With HSEsol, we obtain for Mg2Ge3O8 (P4332) a theoretical direct gap Eg^dir of 5.55 eV, a mass per unit volume of 4.77 g/cm^3 and an energy above the convex hull of competing phases of 42 meV per atom.
Calculations on Pd4SiSb (Pnma) with HSE06 yield a theoretical band gap of 0.00 eV.
With G0W0 from r²SCAN (with r²SCAN's spin-orbit coupling added), we obtain for CdSe (cadmium(II) selenide) (P6_3mc) a theoretical lowest direct G₀W₀ quasiparticle gap including SOC of 1.57 eV and a theoretical G0W0+SOC direct–fundamental gap difference of 0.00 eV.
Calculations on Y4C7 (P2_1/c) with r²SCAN yield an elongation ratio of the Wulff shape of 1.68, a degree of flatness of the equilibrium particle shape of 1.13, a fractional area of the dominant set of symmetry-equivalent faces on the Wulff polyhedron of 32 %, a surface energy weighted by Wulff facet area fractions of 1.236 J m⁻², a nanoparticle formation energy (size 5 nm) of -0.293 eV atom⁻¹ and a particle sphericity from the Wulff construction of 0.87.
Calculations on Zn4Se3S (P-43m) (gap: G0W0, wavelength: 589, thickness: 500) with r²SCAN with independent particles and G0W0's gap, where absorption reaches 1 per μm yield an absorption onset (α = 1 μm⁻¹) of 2.91 eV.
With r²SCAN+rVV10, we obtain for the (110) surface of AuInTe2 (I-42d) an E_vac − E_VBM of 4.99 eV.
Calculations on GaZn2AsN4 (Pmn2_1) with r²SCAN yield a formation energy per atom of -0.25 eV atom⁻¹.
Calculations on Zn2CaN2 (P-3m1) with HSE06 yield a theoretical direct gap Eg^dir of 1.89 eV. In the lab, it shows a band gap of 1.98 eV (trigonal, isostructural to CaMg2N2, ceramic, 10 K, photoluminescence).
Calculations on β-lithium beryllium silicate with G0W0 from r²SCAN yield a theoretical electronic energy gap Eg in the G0W0 approximation of 9.79 eV.
With r²SCAN+rVV10, we obtain for the (130) surface of BaCuScSe3 (Cmcm) an E_vac − E_VBM of 4.14 eV.
Calculations on a Ga16Ru7Zr6(111) slab (Fm-3m) with r²SCAN yield a surface energy σ of 1.62 J m⁻².
Calculations on Ti3HfN2 (Amm2) with r²SCAN yield a mass per unit volume of 7.39 g/cm^3, an energy above the convex hull of competing phases of 27 meV per atom and a N(EF) of 0.46 per eV per atom.
Calculations on an Al11InMg17(110) slab (Cm) with r²SCAN (remark: on the MgAl side of (110), next to Mg) yield a r2SCAN E_act for NH3_ads dissociation of 1.33 eV, an energy barrier for dissociating gaseous NH3 on the surface (r²SCAN) of 0.43 eV, a r2SCAN dissociative adsorption energy of NH3 (adjacent fragments) of -1.40 eV and a r2SCAN transition-state energy for NH3 dissociation of 0.434 eV.
Calculations on ZrPtZn (Pnma) with r²SCAN yield a total magnetic moment per atom of 0.00 Bohr magnetons per atom.
With GGA-PBEsol, we obtain for a NiAs-type IrSb(10-10) slab a surface energy σ of 1.05 J m⁻².
With r²SCAN+rVV10, we obtain for ZnSO4 (anhydrous zinc sulfate) (F-43m) a formation energy per atom of -1.46 eV atom⁻¹. Measurements on ZnSO4 (Pnma) find a formation enthalpy of -983 kJ/mol (298 K).
With derived from a search for surface states (r²SCAN), we obtain for ZnCu2SiTe2Se2 (C2) (remark: may differ on a face or cut of like energy) a semi-local surface gap normalised to the bulk value, Eg,surf/Eg,bulk of 100 %.
Calculations on MgZrO3 (magnesium zirconium trioxide) (P2_1/c) with r²SCAN yield a volume per atom of 11.7 Å³ per atom.
Calculations on Sr2H2Te (P-3m1) with HSE06 yield a theoretical direct gap Eg^dir of 2.90 eV, a mass per unit volume of 3.99 g/cm^3 and an energy above the convex hull of competing phases of 71 meV per atom.
Calculations on ErBi (Fm-3m) with revTPSS yield a mass per unit volume of 10.44 g/cm^3 and a N(EF) of 0.15 per eV per atom.
Calculations on an Al2FeVHf2(010) slab (Cmcm) with r²SCAN yield a surface energy σ of 2.08 J m⁻².
With HSE06, we obtain for K3NbS4 (Pnma) a theoretical band gap of 3.31 eV.
Calculations on BiHoS3 (Pnma) with r²SCAN+rVV10 yield a volume per atom of 22.9 Å³ per atom.
With HSE06, we obtain for wolframite-type scandium orthoniobate a theoretical direct gap Eg^dir of 5.22 eV, a mass per unit volume of 4.83 g/cm^3 and an energy above the convex hull of competing phases of -51 meV per atom. Experimentally, ScNbO4 (P2/c) has a band gap of 4.8 eV (monoclinic wolframite-type, powder, UV-vis diffuse reflectance).